DFT-HSE06 gives AlAsGa5N5 in P3m1, #156 (P = 12 GPa) a calculated band gap of 0.00 eV.
SCAN predicts that CdO2Sn in Pmn21, #31 (ε_[010] = +1.5%, uniaxial) has a calculated band gap of 0.44 eV.
DFT (LDA) gives Ca3FeN3 in Cmcm, #63 a calculated band gap of 0.00 eV.
DFT-r2SCAN gives Hg2AlBi5 in Cm a calculated band gap of 0.00 eV.
DFT-HSE06 predicts that Ni3AgSn2Sb in Cm (-1.5% biaxial strain in the (100) plane) has a calculated band gap of 0.00 eV.
DFT (LDA) predicts that Ag3LaSb2 in P-3m1, #164 (+3.38% [1-100]/[11-20] shear strain) has a calculated band gap of 0.00 eV.
DFT-HSE06 predicts that Ba2CoNPt in P4/mmm, #123 (P = 2 GPa) has a calculated band gap of 0.00 eV.
DFT-PBEsol gives MnAgCuAl in F-43m (-2% biaxial strain in the (001) plane) a calculated band gap of 0.00 eV.
DFT-HSE06 predicts that CMoNNb in P3m1, #156 has a calculated band gap of 0.00 eV.
DFT-HSE06 gives AgAuGa2 in Cmcm, #63 a calculated band gap of 0.00 eV.
DFT-PBEsol predicts that TaPt6Pb in Amm2 (+1% biaxial strain in the (100) plane, other dimensions held) has a calculated band gap of 0.00 eV.
DFT-PBEsol predicts that AgBaOH in P4/nmm has a calculated band gap of 0.00 eV.
DFT-PBEsol gives NpSn3 in Pm-3m, #221 (ε_biax = +4.5% in the (001) plane, all other strains zero) a calculated band gap of 0.00 eV. Measurements on unstrained NpSn3 (Pm-3m) find a band gap of 0 eV (a metal, no gap).
GFN1-xTB (tight binding) gives CGe2Si11 in Imm2, #44 (P = 3 GPa) a calculated band gap of 0.22 eV.
DFT-HSE06 gives Pb2TiO3F2 in P4/nmm a calculated band gap of 3.87 eV.
DFT-r2SCAN predicts that Al2C3W5 in R-3m, #166 ((11-20) biaxial strain, ε = -4.5%) has a calculated band gap of 0.00 eV.
DFT-HSE06 gives GeNiSiZr2 in C2/m, #12 ((001) biaxial strain, ε = +1.2%) a calculated band gap of 0.00 eV.
N12-SX gives AsSeU in I4/mmm, #139 a calculated band gap of 0.00 eV. Measurements on AsSeU (PbFCl type, P4/nmm) find a band gap of 0 eV (metallic, no gap).
DFT-HSE06 gives MgTe7Zn6 in R3m, #160 (ε_biax = +2.25% in the (11-20) plane, all other strains zero) a calculated band gap of 1.98 eV.
DSH gives AlGa3I4S4 in Cm, #8 a calculated band gap of 2.99 eV.
DFT-HSE06 gives GePt4Se5 in R-3m, #166 a calculated band gap of 0.00 eV.
MS-PBEl predicts that Te4Zr5 in I4/m, #87 (ε_[100] = +3%, uniaxial) has a calculated band gap of 0.00 eV.
HSE06+D3(BJ) gives Cu2Te in C2/m, #12 a calculated band gap of 0.00 eV. As measured, Cu2Te (phase not stated) has an optical gap of 1.08 eV.
DFT-HSE06 gives Co2Ni2Cu3 in Imm2 (-1.5% uniaxial strain along [001]) a calculated band gap of 0.00 eV.
PBEsol0 predicts that AlAs4In5Sb2 in Pmm2, #25 (remark: doubtful: the run may have ended in a false, metastable or unconverged electronic or spin state) has a calculated band gap of 0.58 eV.
DFT-HSE06 predicts that IrPtSi2 in Pmc21, #26 has a calculated band gap of 0.00 eV.
RS-DDH predicts that scheelite-type O4VY in I41/a, #88 ((100) biaxial strain, ε = +2.4%) has a calculated band gap of 4.80 eV. In experiments on unstrained O4VY (I41/amd), the band gap is 3.78 eV (optical absorption).
WC predicts that body-centered cubic Nb (ε = -3% along [001], all other strain components zero) has a calculated band gap of 0.00 eV. Experiment gives unstrained Nb (Im-3m) a band gap of 0 eV (a metal, no gap).
DFT (LDA) gives BiP3Rh4S4 in R3, #146 a calculated band gap of 0.93 eV.
DFT (LDA) predicts that Cd2Hg2STe3 in R3m, #160 has a calculated band gap of 0.00 eV.
sX-LDA gives CN2OSe2 in P212121, #19 (P = 1 GPa) a calculated band gap of 1.39 eV.
DFT-HSE06 predicts that BeCdSnGeP4 in I-4 (on the lattice of BeCdSnSiP4) has a calculated band gap of 1.48 eV.